CAM-B3LYP+SOC gives InAl3PSb3 (R3m) a calculated band gap Eg of 3.5 eV.

DFT-PBEsol gives ordered SrZn0.5Cd0.5OTe (Cm, monoclinic) a calculated minimum direct band gap of 1.478 eV.

HISS predicts that NiB (Cmcm) (-3% uniaxial strain along [010]) (remark: without LO-TO splitting) has a highest optical phonon frequency at Γ of 832 cm⁻¹.

Measurements on AgAlO2 (P63/mmc) find a volume of 11.09 Å³/atom (diffraction). AM05 gives silver aluminate (I-42d, tetragonal) an atomic volume of 13 Å³/atom.

rev-vdW-DF2 predicts that GaYCO (R-3m, rhombohedral) has a calculated band gap Eg of 0.9 eV.

Experimentally, CuGaO2 (R-3m) has a band gap of 2.55 eV (powder, optical absorption). DFT-HSE06 gives delafossite CuGaO2 (R-3m) a calculated band gap Eg of 2.4 eV.

DFT-r2SCAN predicts that BiScLu2O6 (R3, rhombohedral) has an average distance from each atom to its closest neighbor of 2.159 Å, a length of lattice vector a of 5.658 Å and a mean distance between the scandium site and the 3 closest atoms of 2.110 Å.

DFT-PBEsol predicts that InBi2ScO6 (R3, rhombohedral) has a formation energy from the elements of -1.9 eV atom⁻¹.